DFT results

cubic perovskite SnPbO3 was studied in SCAN, where its V/N equals 13.5 Å³ per atom. In the lab, SnPbO3 (Fd-3m) shows a volume of 15.39 Å³/atom (diffraction).

Within DFT-LDA, NaAgCl2 in P-3m1 is found to have a V/N of 20.1 Å³ per atom.

SnPd2Li in Fm-3m, #225 was studied in r2SCAN meta-GGA, where its V/N equals 15.7 Å³ per atom. Measurements on SnPd2Li (Fm-3m) find a volume of 15.36 Å³/atom (diffraction).

Ni2In-type GaPtMn (opposite spins on successive (0001) layers) was studied in DFT (PBE), where its V/N equals 15.1 Å³ per atom. As measured, GaPtMn (P63/mmc) has a volume of 15.08 Å³/atom (diffraction).

Within SevenNet-0 (machine-learned potential), Al4ScBN6 in P3m1, #156 is found to have a V/N of 10.5 Å³ per atom.

fct PtFe (at 10 GPa) was studied in DFT (PBEsol), where its V/N equals 12.9 Å³ per atom. Measurements on PtFe (P4/mmm) at ambient pressure find a volume of 13.80 Å³/atom (diffraction).

In4As3Sb in Amm2, #38 was studied in DFT (PBE), where its V/N equals 31.0 Å³ per atom.

ZrSSe in P3m1, #156 was studied in PBE+D3(BJ), where its V/N equals 23.1 Å³ per atom.

K2TlIn in F-43m was studied in DFT (PBE), where its V/N equals 34.5 Å³ per atom.

Within SevenNet-0 (machine-learned potential), Al2CuCo in P4/mmm, #123 (at 5 GPa) is found to have a V/N of 12.2 Å³ per atom.

Co2Fe4NdGe6 in Cmcm, #63 was studied in DFT (PBE), where its V/N equals 14.2 Å³ per atom.

ZrHf3S8 in C2/m, #12 (+3% (100) biaxial strain) was studied in PBE+D3(BJ), where its V/N equals 22.6 Å³ per atom.

Within MACE-MPA-0 (machine-learned potential), ZrSi3C2Ge2 in Cm, #8 is found to have a V/N of 15.0 Å³ per atom.

InSe in I4/mcm, #140 (-3% strain applied along the [001] axis) was studied in DFT (PBEsol), where its V/N equals 26.1 Å³ per atom.

HgCsAs3O6 in R3, #146 (+1% (0001) biaxial strain) was studied in r2SCAN meta-GGA, where its V/N equals 20.4 Å³ per atom.

Nb in Im-3m, #229 was studied in CHGNet 0.3.0 (machine-learned potential), where its V/N equals 18.5 Å³ per atom. As measured, it has a volume of 18.07 Å³/atom (diffraction).

AlGa5In2N8 in P3m1, #156 was studied in DFT (PBE), where its V/N equals 12.7 Å³ per atom.

Within DFT (PBE), La2RuBiO6 in R3, #146 (remark: doubtful: the cell's symmetry or starting geometry may have kept it from a lower structure) is found to have a V/N of 15.2 Å³ per atom.

Within PBEsol+D3, ilmenite-type SnCdO3 (-1% (0001) biaxial strain) is found to have a V/N of 12.9 Å³ per atom.

Bi2LiKO6 in R32, #155 (at 9 GPa) was studied in PET-OMAD-S (machine-learned potential), where its V/N equals 12.5 Å³ per atom.

Within MACE-MPA-0 (machine-learned potential), TaAlS4 in Cmmm, #65 (-1% strain applied along the [100] axis) is found to have a V/N of 20.5 Å³ per atom.

GaLiAsCl in I212121, #24 (+1% (010) biaxial strain) was studied in DFT (PBE), where its V/N equals 23.9 Å³ per atom.

Within DFT (PBE), CrNb4Ge3 in I4/mcm, #140 is found to have a V/N of 16.2 Å³ per atom.

Within DFT (PBE), ZnK6Se4 in P63mc, #186 (+1.5% (0001) biaxial strain) is found to have a V/N of 33.9 Å³ per atom.

black As was studied in PBE+D3(BJ), where its V/N equals 21.7 Å³ per atom. In experiments on it, the volume is 22.43 Å³/atom (diffraction).

phenacite-type Ge3N4 (+2.4% (0001) biaxial strain) was studied in DFT (PBE), where its V/N equals 13.4 Å³ per atom.

GaInO2 in P63/mmc, #194 was studied in MACE-MPA-0 (machine-learned potential), where its V/N equals 13.4 Å³ per atom.

WMoCo6 in P4/mmm was studied in EAM (force field), where its V/N equals 12.3 Å³ per atom.

Within rev-vdW-DF2, GeBi2As2I2 in R-3m, #166 is found to have a V/N of 30.3 Å³ per atom.

Within SevenNet-l3i5 (machine-learned potential), TaSbS5 in I4mm, #107 is found to have a V/N of 37.8 Å³ per atom.

TiTa2C3 in Immm, #71 (-1.5% (010) biaxial strain) was studied in DFT (PBE), where its V/N equals 10.6 Å³ per atom.

Within SevenNet-l3i5 (machine-learned potential), Zn2SO4 in P2/c, #13 is found to have a V/N of 15.2 Å³ per atom.